Computed values

Task: estimate the DFT (PBE) result for LiAgCl2 (Pmn21).
Answer: volume 24.1 Å³/atom

Task: estimate the DFT (PBE) result for Ge6PbSi4Sn (Pm) (biaxially strained by -3% in the (010) plane).
Answer: volume 23.8 Å³/atom

Task: estimate the CHGNet 0.3.0+D3(BJ) (machine-learned potential) result for the lithium carbide LiC (Immm) (biaxially strained by +1.2% in the (001) plane).
Answer: volume 11.9 Å³/atom
In experiments on unstrained LiC (Immm), the volume is 11.99 Å³/atom (diffraction).

Q: What does DFT (LDA) give for AsIn3P2 (P3m1) (biaxially strained by +1.5% in the (0001) plane)?
A: The volume is 26.1 Å³/atom.

Q: What does DFT (r2SCAN) give for the chromium nickel selenide CrNiSe2 (P-3m1) (pressurized to 7.5 GPa)?
A: The volume is 15.8 Å³/atom.

Task: estimate the GFN1-xTB (tight binding) result for AsGa3P2 (Imm2).
Answer: volume 22.9 Å³/atom

Q: What does MACE-MPA-0+D3(BJ) (machine-learned potential) give for 1T-SnSe2 (P-3m1)?
A: The volume is 25.8 Å³/atom.
In experiments on it, the volume is 25.74 Å³/atom (diffraction).

Task: estimate the SevenNet-0 (machine-learned potential) result for Ni2Cu5 intermetallic (R-3m) (biaxially strained by +1.2% in the (0001) plane).
Answer: volume 11.5 Å³/atom

Task: estimate the PBE+U result for the lithium vanadium oxide Li6V2O7 (C2/m).
Answer: volume 9.1 Å³/atom

Q: What does DFT (PBE) give for the indium gallium antimonide In5Ga2Sb7 (R3m)?
A: The volume is 34.7 Å³/atom.

Task: estimate the DFT (PBEsol) result for zinc blende titanium carbide (F-43m).
Answer: volume 12.9 Å³/atom
Experimentally, TiC (Fm-3m) has a volume of 10.13 Å³/atom (diffraction).

Task: estimate the DFT (PBE) result for ordered Ta0.5Nb0.5N (P4/mmm).
Answer: volume 10.8 Å³/atom

Q: What does GFN1-xTB (tight binding) give for ordered W0.25Mo0.75S2 (Pmm2) (remark: doubtful: it relaxed to a cell whose proportions differ from the given one's by over 8%)?
A: The volume is 17.6 Å³/atom.

Q: What does modified Tersoff (force field) give for lonsdaleite silicon (biaxially strained by -2.25% in the (0001) plane)?
A: The volume is 19.3 Å³/atom.
In experiments on unstrained Si (Fd-3m), the volume is 20.02 Å³/atom (298 K, diffraction).

Task: estimate the optB88-vdW result for ordered Si0.75Ge0.25O2 (C2).
Answer: volume 13.0 Å³/atom

Q: What does DFT (PBE) give for CNZr2 (P-1)?
A: The volume is 12.6 Å³/atom.

Task: estimate the DFT (r2SCAN) result for ordered BaZr0.5Ti0.5O3 (Fm-3m) (biaxially strained by +2% in the (001) plane).
Answer: volume 14.1 Å³/atom

Q: What does DFT (r2SCAN) give for CuAu-ordered copper indium diselenide?
A: The volume is 24.6 Å³/atom.
Experiment gives CuInSe2 (I-42d) a volume of 24.24 Å³/atom (diffraction).

Q: What does DFT (PBE) give for ordered Ba0.5Sr0.5HfO3 (P4/mmm) (P4/mmm-ordered, unlike-pair fraction 67%)?
A: The volume is 14.6 Å³/atom.

Q: What does GFN1-xTB (tight binding) give for germanium (Cmcm)?
A: The volume is 26.0 Å³/atom.
In experiments on Ge (Fd-3m), the volume is 22.64 Å³/atom (298 K, diffraction).

Q: What does PBE+U give for the lithium bismuth chromium oxide Li4BiCr3O8 (R-3m)?
A: The volume is 10.4 Å³/atom.

Q: What does MACE-MPA-0 (machine-learned potential) give for ordered PbZr0.5Ti0.5O3 (R3m)?
A: The volume is 14.1 Å³/atom.

Task: estimate the PET-MAD-S 1.6 (machine-learned potential) result for the calcium osmium oxide CaOsO3 (I4/mcm) (+0.75% uniaxial deformation along [110]).
Answer: volume 11.7 Å³/atom

Q: What does DFT (LDA) give for MgCdTe2 (P4/mmm) (-1% uniaxial strain along [001])?
A: The volume is 25.6 Å³/atom.

Task: estimate the DFT (r2SCAN) result for Si2GeSn (P-4m2).
Answer: volume 24.2 Å³/atom

Q: What does DFT (r2SCAN) give for SrIr2 intermetallic (Fd-3m)?
A: The volume is 19.1 Å³/atom.

Q: What does MACE-MPA-0 (machine-learned potential) give for the barium aluminum titanium oxide Ba3Al2TiO8 (Cm) (biaxially strained by -0.5% in the (001) plane)?
A: The volume is 15.5 Å³/atom.

Q: What does PW91 give for B20 CoSi (P213)?
A: The volume is 11.0 Å³/atom.

Task: estimate the PET-MAD-S 1.6 (machine-learned potential) result for the titanium niobium nitride Ti3Nb2N5 (R-3m).
Answer: volume 10.0 Å³/atom

Q: What does revPBE give for alpha-quartz SiO2 (P3121)?
A: The volume is 13.3 Å³/atom.
When it is measured, the volume is 12.56 Å³/atom (298 K, diffraction).

Q: What does DFT (r2SCAN) give for Co2PdNi2 intermetallic (R-3m) (pressurized to 5 GPa)?
A: The volume is 11.4 Å³/atom.

Q: What does DFT (PBE) give for O6Si2Ti (C222)?
A: The volume is 15.9 Å³/atom.